Ca2AlSi3 in Imm2 by DFT (PBEsol) -> volume 21 Å³/atom
Fr2CsAuF6 in Fm-3m by HSE06 hybrid DFT -> volume 24 Å³/atom
SrMg4InPd2 in Immm by DFT (PBEsol) -> volume 22 Å³/atom
Ba4As2HBr in No. 166, (0001) in-plane biaxial strain of +3% by SevenNet-0 (machine-learned potential) -> volume 36 Å³/atom
MgY2HfO6 in No. 146 by r2SCAN0 -> volume 13 Å³/atom
β-cristobalite silicon dioxide in No. 122, (110) in-plane biaxial strain of +4.5% by optB88-vdW -> volume 16 Å³/atom [expt.: unstrained SiO2 (P3221): volume 12.55 Å³/atom (diffraction)]
α-aluminium arsenate, (0001) in-plane biaxial strain of +1.5% by PET-OMat-S (machine-learned potential) -> volume 15 Å³/atom [expt.: unstrained AlAsO4 (P3121): volume 13.66 Å³/atom (diffraction)]
Ba2NiHg in No. 160 by PET-OMat-S (machine-learned potential) -> volume 39 Å³/atom